PBEsol run on Sc3Ni6Zn2In (Immm) finished: Hill-averaged shear modulus GH = 47.67 GPa, VRH Young's modulus = 128.3 GPa, highest phonon frequency at q = 0 for the cell used in the calculation = 278.0 cm^-1, energy of mixing ΔE_mix (reference states: ScNi2In and ScNi2Zn, both in space group Fm-3m) = 9.146 meV per atom, Poisson's ratio (Voigt–Reuss–Hill average) = 0.345, longitudinal sound speed in the polycrystalline material = 5.225 km/s
SevenNet-0 (machine-learned potential) run on tetragonal PbTiO3 (P4mm), -3.6% uniaxial strain along [100] finished: atomic volume = 14.3 A^3/atom; vs measured: unstrained PbTiO3 (P4mm): volume = 12.68 Å³/atom (298 K, diffraction)
PET-OMAD-S (machine-learned potential) run on indium gallium selenide InGaSe2 (R3m, rhombohedral) (remark: without LO-TO splitting) finished: highest phonon wavenumber at q = 0 (without LO–TO splitting) = 194 cm^-1
HSE06+D3 run on ScAgTe2 (P-4m2) finished: mass density = 5.348 g cm⁻³, mean distance to the closest neighbouring atom = 2.818 Å, unit-cell parameter a = 4.575 Å, unit-cell edge length c = 6.052 Å, shortest interatomic distance involving Ag = 2.818 Å
PBEsol run on barium calcium lead sulfide Ba2CaPbS4 (P2/m, monoclinic) (remark: doubtful) finished: conduction-band effective mass = 0.47 m_e
HSE06 run on GaIn5P5As (P3m1, trigonal), +1% (11-20) biaxial strain finished: theoretical electronic band gap = 0.79 eV
GW (G0W0@r²SCAN) run on scandium aluminum nitride ScAl5N6 (P-4m2, tetragonal), +0.8% (110) biaxial strain finished: theoretical electronic band gap = 4.12 eV
LDA run on Rh-Pd compound RhPd (P4/mmm, tetragonal) finished: electronic density of states near the Fermi level (within about 0.2 eV) = 1.689 states/eV per atom, mean magnitude of the group velocity on the Fermi surface = 3.570 10⁵ m/s, Drude ħω_p (rms average over x, y and z) = 8.027 eV, free-carrier plasma energy in the ab plane = 7.995 eV, Drude plasma energy ħω_p along the c axis = 8.090 eV, product of resistivity and electron mean free path, averaged over directions = 3.867 10⁻¹⁶ Ω m²
r²SCAN+rVV10 run on Ni2CuSn (I-4m2) finished: ΔEf = -0.07 eV per atom
rVV10 run on TaN2F4 (P-1, triclinic) (remark: doubtful: the cell's symmetry or starting geometry may have kept it from a lower structure) finished: electronic density of states near the Fermi level (within about 0.2 eV) = 0.684 states/eV per atom
PET-OMat-S (machine-learned potential) run on Pb2Cd2PSb3 (C2, monoclinic) finished: atomic volume = 35.1 A^3/atom
PET-OMAD-S (machine-learned potential) run on Ta-Nb compound Ta2Nb5 (I4/mmm, tetragonal) finished: Hill-averaged shear modulus GH = 21.90 GPa, VRH Young's modulus = 62.74 GPa, second-order elastic constant C11 = 195.2 GPa, second-order elastic constant C12 = 134.2 GPa, second-order elastic constant C13 = 135.0 GPa, second-order elastic constant C33 = 197.4 GPa
LAK run on magnesium lead sulfide MgPb2S3 (Immm, orthorhombic) finished: theoretical electronic band gap = 1.30 eV
TASK run on magnesium cadmium mercury telluride MgCdHgTe3 (P-4m2, tetragonal) finished: hole eff. mass (directional harmonic avg.) = 0.335 m_e
MS1 run on C15 TiCo2 (Fd-3m) finished: ΔEf = -0.27 eV per atom
HSE12s+SOC run on yttrium copper nickel phosphide YCuNiP2 (I-4m2, tetragonal) finished: atomic volume = 14.4 A^3/atom